Computed values

compound, space group, system, method, remark, static permittivity, lab value
ordered In₀.₄Al₀.₆N, "R3m, No. 160", (0001) plane strained biaxially by +1%, PBEsol, doubtful, 10.8, -
KRbZnSe₂, "Ima2, No. 46", -, PBEsol, -, 8.8, -
scheelite-type BaWO₄, -, at 4.5 gigapascals, PBEsol, -, 9.2, "BaWO4 (scheelite, I41/a) at ambient pressure: static permittivity 8.1 (ceramic, at microwave frequency)"
Ge₃CO₈, "C2, No. 5", -, r2SCAN, -, 5.1, -
ordered In₀.₅Al₀.₅P, "P4̄m2, No. 115", (100) plane strained biaxially by -1.5%, r2SCAN, -, 10.8, -
ordered In₀.₂₅Ga₀.₇₅N, "Pmm2, No. 25", -, r2SCAN, doubtful, 11.0, -
Mg₂Zn₂SeTe₃, "Cm, No. 8", -, PBEsol, doubtful, 9.7, -
K₂SnGeBr₆, "R3, No. 146", fixed Ag₂SnGeBr₆ cell, r2SCAN, doubtful: this method may have relaxed the cell to another structure than the given one, 27.5, -
Mg₃In₂O₆, "R3m, No. 160", -, PBEsol, -, 11.5, -
CsLiSeO₄, "F4̄3m, No. 216", -, r2SCAN+D4, -, 6.1, -
ZnIn₂TiO₆, "R3, No. 146", -4.5% [0001] uniaxial strain, PBEsol, -, 20.7, -
ZnO₂, "Pa3̄, No. 205", "ε_biax = +1% in the (110) plane, all other strains zero", r2SCAN, -, 10.4, -
RbKMgH₄, "I4mm, No. 107", at 5 gigapascals, r2SCAN, -, 6.2, -
BiGaSO₆, "P312, No. 149", -, r2SCAN, doubtful: two programs disagree under PBEsol, 39.5, -
CdAlInSeTe₃, "P1, No. 1", -, r2SCAN+D3(BJ)-ATM, -, 10.4, -
In₅GaAl₂O₁₂, "P1, No. 1", -, r2SCAN, -, 11.5, -
CsNaS, "R3̄m, No. 166", -, PBEsol, -, 7.5, -
Rb₂TeS₂, "Cmc2₁, No. 36", (001) plane strained biaxially by +3%, PBEsol, doubtful, 11.6, -
Ag₂CdZn₃Al₂S₈, "P1, No. 1", -, r2SCAN, -, 8.2, -
K2HSI, P21/m, -, PBEsol, -, 6.6, -
Ba₃SSe₂, "P3̄m1, No. 164", -, PBEsol, -, 14.1, -
Li₂InGaSe₄, "I4̄, No. 82", at 1.5 gigapascals, PBEsol, -, 8.8, -
corundum-type Ga₂O₃, -, +3% [11̄00] uniaxial strain, PBEsol, -, 15.9, "Ga2O3 (alpha, corundum, R-3c): static permittivity 12.14 (film, in the basal plane, 300 K, infrared ellipsometry with LST relation)"
NaLiAl2Te4, I-4, -, r2SCAN, -, 7.7, -